{"compound": "HoVO4", "space_group": "I41/amd", "experimental value": "bulk modulus 143 GPa (powder, high-pressure X-ray diffraction in argon)", "method": "vdW-DF3-opt2", "bulk modulus B_0 [GPa]": 143}
{"compound": "orthorhombic RbY(TeO₃)₂", "space_group": "No. 62", "method": "DFT (PBE)", "formation energy [eV atom⁻¹]": -1.88}
{"compound": "euclase (BeAlSiO₄(OH))", "experimental value": "bulk modulus 159 GPa (euclase, single crystal, isothermal, pressure derivative assumed 4, static compression)", "method": "vdW-DF-cx", "bulk modulus B_0 [GPa]": 145}
{"compound": "trigonal SrCd₂Sb₂", "space_group": "No. 164", "experimental value": "a = 4.709, c = 7.822 Å (diffraction)", "method": "PBE+D3", "unit cell dimension a [Å]": 4.716, "c lattice constant [Å]": 7.731}
{"compound": "cubic KOs₂O₆", "space_group": "No. 227", "method": "RPBE", "Os spin moment [Bohr magnetons]": 0.00}
{"compound": "triclinic ZnMoO₄", "method": "PBE0", "unit cell dimension a [Å]": 6.981, "lattice constant b [Å]": 8.386, "c lattice constant [Å]": 9.779, "angle between the b and c axes [deg]": 97.21, "unit cell parameter beta [deg]": 106.67, "angle between the a and b axes [deg]": 101.93}
{"compound": "fcc Ir", "experimental value": "volume 14.15 Å³/atom (diffraction)", "method": "vdW-DF2", "volume per atom [Å^3/atom]": 15.8}
{"compound": "pyrite-type NiSe₂", "space_group": "No. 205", "method": "RPBE", "remark": "in its own antiferromagnetic order", "total magnetic moment per atom [μ_B/atom]": 0.00}
{"compound": "orthorhombic Cs₂CdGe₃S₈", "space_group": "No. 19", "experimental value": "volume 28.32 Å³/atom (293 K, diffraction)", "method": "rev-vdW-DF2", "volume per atom [Å^3/atom]": 28.1}
{"compound": "Na2Mg(CO3)2", "space_group": "R-3", "method": "r²SCAN+rVV10", "formation energy [eV atom⁻¹]": -2.08}
{"compound": "SrMg3SiN4", "space_group": "I41/a", "experimental value": "volume 12.40 Å³/atom (293 K, diffraction)", "method": "B3LYP", "volume per atom [Å^3/atom]": 12.7}
{"compound": "V₂AlC MAX phase", "experimental value": "a = 2.914, c = 13.141 Å (polycrystal, powder X-ray diffraction)", "method": "r²SCAN+D3", "unit cell dimension a [Å]": 2.869, "c lattice constant [Å]": 13.048}